At the GW (G0W0 from PBE) level, CuAu-ordered Al0.5Ga0.5As (uniaxial strain ε = +0.5% along [100]) shows a calculated band gap of 1.84 eV.
At the SCAN level, magnesium tin nitride [R3m] (at p = 10 GPa) shows a calculated smallest valence-to-conduction band gap at the same k-point of 0.203 eV. Experimentally, MgSnN2 (alloy, Fm-3m) at ambient pressure has a band gap of 2.3 eV.
According to PBEsol, ordered Zn2Sn0.5Si0.5O4 [I-4] (-0.5% biaxial strain parallel to (110)) has a c lattice constant of 6.709 Å, a D_calc of 5.194 g/cm3, an average nearest-neighbour interatomic distance of 1.834 Å, a shortest bond length from Zn to its first coordination sphere of 1.928 Å, a d_max from Zn to its first coordination shell of 1.998 Å and an ε⊥ (normal to the (110) plane) of 0.504 %.
According to GFN1-xTB (tight binding), AlB5N3P3 [C2] has a softest optical mode frequency at q = 0 (negative if unstable) of -136.7 cm-1.
According to LDA, CaTi2Sn2 [P4/nmm] has a highest spin magnetic moment among all atomic sites of 0.420 μ_B.
At the RPBE level, a sheet of BiSbS3 shows a softest optical mode frequency at q = 0 (negative if unstable) of 44.93 cm-1.
At the PBE level, murashkoite (iron monophosphide) ([010]–[001] shear strain: +1.12%) shows a highest spin magnetic moment among all atomic sites of 0.714 μ_B. In experiments on unstrained FeP (MnP-type orthorhombic, helimagnetic, Pnma), the ordered moment is 0.46 μB (for Fe, neutron diffraction).
At the PBE level, GaAlAsSb [Pmm2] (-2% biaxial strain in the (001) plane) shows a cell parameter a of 4.146 Å, a length of lattice vector b of 4.153 Å, a c lattice constant of 6.086 Å, a D_calc of 4.650 g/cm3, an average nearest-neighbour interatomic distance of 2.539 Å and a shortest bond length from Al to its first coordination sphere of 2.502 Å.
At the MACE-MPA-0 (machine-learned potential) level, ordered CdS0.5Te0.5 [R3m] shows an average volume per atom of 31.3 Å^3/atom.
At the PBE level, V2AgO4 [I41/amd] (ferromagnetically ordered) shows an average volume per atom of 11.8 Å^3/atom.
At the LDA level, MnAu [Pm-3m] (constrained to the MnPd lattice) shows a net spin moment of 0.00 μB per atom.
At the PBE+D3 level, Hg3Bi2S2Cl8 [C2/m] shows an electron effective mass m* of 1.42 m_e.